DFT results

| Crystal | Symmetry | Theory | Result | observed |
|---|---|---|---|---|
| PbCaTi<sub>2</sub>O<sub>6</sub> | P4/mmm, tetragonal | DFT-PBEsol | formation energy from the elements -2.78 eV/atom | - |
| zinc-blende CdSe | F-43m | PBE+D3(BJ) | compression modulus 51 GPa | CdSe (wurtzite, P63mc): bulk modulus = 53 GPa |